## Zn$_{2}$Sr$_{2}$As$_{3}$ [C2/m, no. 12]
HSE06 with spin–orbit coupling results
thermoelectric power of the undoped crystal along its lowest-resistivity direction at 300 K: -9 uV/K
Seebeck coefficient α without doping (second most conductive axis, T = 300 K): -559 uV/K

## n = 2 Ruddlesden–Popper Ti$_{2}$Sr$_{3}$O$_{7}$, on the r2SCAN structure
G₀W₀@r²SCAN results
computed VBM–CBM gap: 3.65 eV
measured: band gap 3.44 eV (powder, 295 K, diffuse reflectance)

## Ir$_{6}$FeMn [P4/mmm, no. 123]
r²SCAN with spin–orbit coupling results
m$_{L}$(Fe) with spins along the c direction: 0.105 Bohr magnetons
orbital moment μ$_{L}$ of Mn with magnetisation parallel to [110]: 0.074 Bohr magnetons
orbital moment μ$_{L}$ of Fe with magnetisation parallel to [110]: 0.103 Bohr magnetons

## Al$_{3}$RuZr$_{3}$Si$_{2}$ [P$\bar{6}$2m, no. 189]
DFT-r2SCAN results
universal elastic anisotropy index: 0.24

## Ba3MgSb2O9 [P63/mmc], La on Ba's site, site 2b at 0 0 0.25, in the growth that favours it most
r²SCAN with HSE06 band edges results
formation energy (E$_{F}$ = E$_{g}$/2): 0.39 eV

## CrHgPb$_{2}$O$_{6}$ [P$\bar{1}$, no. 2]
r²SCAN+rVV10 results
electric field gradient V$_{zz}$ at Hg: -65.7 ×10²¹ V/m²
(V$_{xx}$ − V$_{yy}$)/V$_{zz}$ at the Hg site: 0.12
unsigned quadrupole coupling constant (QCC) of Hg: 615 MHz
highest pure quadrupole resonance frequency of mercury: 308 MHz

## IrRhCo [P3m1, no. 156], iridium-193 Mössbauer spectra
DFT-r2SCAN results
quadrupole splitting (QS) at the Ir site: 1.01 mm/s
electric field gradient V$_{zz}$ at Ir: 6.57 ×10²¹ V/m²
(V$_{xx}$ − V$_{yy}$)/V$_{zz}$ at the Ir site: 0.00

## CrSb$_{2}$ [Pnnm, no. 58]
vdW-DF-cx results
formation enthalpy: 0.06 eV per atom

## Hf5TiFe4 [P4/mmm]
DFT-r2SCAN results
net magnetization: 0.03 Bohr magnetons per atom

## WYN$_{3}$ [C2/c, no. 15], Nb$_{\mathrm{W}}$, in the growth that favours it most
r²SCAN with HSE06 band edges results
formation energy (E$_{F}$ = E$_{g}$/2): 1.32 eV

## α-V2O5 [Pmmn], F on O's site, site 4e at 0.25 0.1 0.49
DD-RSH-CAM results
remark: further charges may be stable
ZPL of the conduction-band-to-defect transition (initial charge state +1): 2.67 eV
Huang–Rhys factor (lower bound) for electron capture in the +1 charge state: 11.6
classical ΔE$_{b}$ for nonradiative electron capture at charge +1: 0.47 eV
luminescence band maximum for radiative capture of an electron by the defect with charge +1: 1.49 eV

## V$_{2}$AuO$_{6}$ [P$\bar{1}$, no. 2]
r²SCAN+U results
electric field gradient V$_{zz}$ at Au: 8.17 ×10²¹ V/m²
(V$_{xx}$ − V$_{yy}$)/V$_{zz}$ at the Au site: 0.59
unsigned quadrupole coupling constant (QCC) of Au: 108 MHz
highest pure quadrupole resonance frequency of gold: 57.0 MHz

## AlCuLa$_{2}$S$_{5}$ [Cmc2$_{1}$, no. 36]
r²SCAN with spin–orbit coupling results
undoped thermopower S at 600 K with relaxation time inversely proportional to the DOS: -664 uV/K

## VRh$_{3}$Na$_{4}$S$_{8}$ [R$\bar{3}$m, no. 166]
r²SCAN with spin–orbit coupling results
MAE density: -0.11 MJ/m³
E$_{MAE}$: -0.19 meV per magnetic atom

## C$_{18}$H$_{12}$MnN$_{2}$O$_{4}$ [P$\bar{1}$, no. 2]
r²SCAN with spin–orbit coupling results
MAE density: 0.010 MJ/m³
E$_{MAE}$: 0.026 meV per magnetic atom

## PtNi$_{4}$Mn [Cmmm, no. 65]
DFT-r2SCAN results
electric field gradient V$_{zz}$ at Pt: -2.60 ×10²¹ V/m²
(V$_{xx}$ − V$_{yy}$)/V$_{zz}$ at the Pt site: 0.80

## RePaMnO$_{6}$ [P$\bar{3}$1c, no. 163]
DFT-r2SCAN results
spin-wave stiffness coefficient: 203 meV Å²
A$_{exch}$: 2.1 pJ/m

## niobium vanadium copper germanide NbVCu2Ge4 [P4mm]
r²SCAN with spin–orbit coupling results
m$_{L}$(Nb) with spins along the c direction: 0.000 Bohr magnetons
m$_{L}$(Nb) with spins along the a direction: 0.002 Bohr magnetons

## IrRuHf$_{2}$ [P4/mmm, no. 123]
DFT-r2SCAN results
electric field gradient V$_{zz}$ at Hf: 1.83 ×10²¹ V/m²
unsigned quadrupole coupling constant (QCC) of Hf: 149 MHz
highest pure quadrupole resonance frequency of hafnium: 31.9 MHz
electric field gradient V$_{zz}$ at Ru: -0.24 ×10²¹ V/m²

## MnBa$_{2}$Te$_{2}$F$_{2}$ [P$\bar{4}$m2, no. 115]
r²SCAN with spin–orbit coupling results
MAE density: -0.023 MJ/m³
E$_{MAE}$: -0.027 meV per magnetic atom

## Lu$_{6}$Ge$_{4}$O$_{17}$ [P2/c, no. 13], Sb$_{\mathrm{Ge}}$, site 4g at 0.28 0.08 0.23, in the growth that favours it most
r²SCAN with HSE06 band edges results
formation energy (E$_{F}$ = E$_{g}$/2): 1.25 eV

## Sr3SbBO3 [P63/mmc], N on O's site, in the growth that favours it most
r²SCAN with HSE06 band edges results
remark: further charges may be stable
formation energy (E$_{F}$ = E$_{g}$/2): 0.77 eV

## CsSm(CO3)2 [C2/c], Mg on Sm's site, in the growth that favours it most
r²SCAN with HSE06 band edges results
remark: further charges may be stable
formation energy (E$_{F}$ = E$_{g}$/2): 0.30 eV

## CdCu$_{2}$GeSe$_{2}$S$_{2}$ [Fmm2, no. 42], hole transport
HSE06 with spin–orbit coupling results
(S²σ/τ)_max at T = 300 K: 13 ×10¹⁰ W/(m K² s)
(S²σ/τ)_max at T = 600 K: 44 ×10¹⁰ W/(m K² s)
(S²σ/τ)_max at T = 900 K: 75 ×10¹⁰ W/(m K² s)

## MgS2O6F2 [P-3], at 300 K
r²SCAN+rVV10 results
lattice thermal conductivity (k$_{L}$): 2.4 W/(m·K)
lattice thermal conductivity κ$_{pure}$ of isotopically pure material: 2.4 W/(m·K)
lattice thermal conductivity at a crystallite size of 100 nm: 2.0 W/(m·K)
lattice component of thermal diffusivity: 1.2 mm²/s
heat-capacity-weighted anharmonic linewidth (% of frequency): 2.5

## Cs3Y(PO4)2 [P21], V on Y's site, site 2a at 0.16 0.15 0.66, in the growth that favours it most
r²SCAN with HSE06 band edges results
formation energy in the +2 charge state with the Fermi level at the valence band maximum: -4.13 eV
formation energy in the +1 charge state with the Fermi level at the valence band maximum: -2.62 eV
formation energy in the 0 charge state with the Fermi level at the valence band maximum: 0.00 eV
formation energy in the -1 charge state with the Fermi level at the valence band maximum: 4.25 eV
formation energy in the -2 charge state with the Fermi level at the valence band maximum: 10.84 eV

## amorphous Si3N4, Ni on Si's site
DFT-HSE06 results
remark: this method missed its lab check in oxides; a learned potential made the glass
SD of vertical charge transition level from E$_{VBM}$ across defect sites (q: -1 → -2): 0.30 eV
SD of vertical charge transition level from E$_{VBM}$ across defect sites (q: -2 → -1): 0.22 eV
SD of vertical charge transition level from E$_{VBM}$ across defect sites (q: -3 → -2): 0.50 eV

## bcc Rb
PBE+D3 results
elastic stiffness constant C$_{33}$: 3.6 GPa
elastic stiffness constant C$_{44}$: 2.3 GPa
elastic stiffness constant C$_{66}$: 2.3 GPa
measured: C44 1.7 GPa (bcc, 298 K)

## Ba$_{3}$SiO [Imma, no. 74], hole transport
HSE06 with spin–orbit coupling results
maximum power factor divided by relaxation time at 300 K with a Seebeck coefficient magnitude of at least 100 μV/K: 3.8 ×10¹⁰ W/(m K² s)
maximum power factor divided by relaxation time at 600 K with a Seebeck coefficient magnitude of at least 100 μV/K: 22 ×10¹⁰ W/(m K² s)

## tetragonal Bi$_{2}$O$_{2}$Se(103)/cubic CsPbBr$_{3}$(110) junction
r²SCAN+rVV10 with HSE06 band edges results
remark: this method missed its lab check
conduction-band offset (Bi$_{2}$O$_{2}$Se minus CsPbBr$_{3}$): -0.68 eV

## AuAgPd$_{14}$ [Amm2, no. 38]
r²SCAN with spin–orbit coupling results
MAE density: 0.066 MJ/m³
E$_{MAE}$: 0.0072 meV per magnetic atom

## AuCsBrCl$_{2}$ [I4/mmm, no. 139]
r²SCAN+rVV10 shifted to the HSE06 gap results
index of refraction at 589 nm: 1.95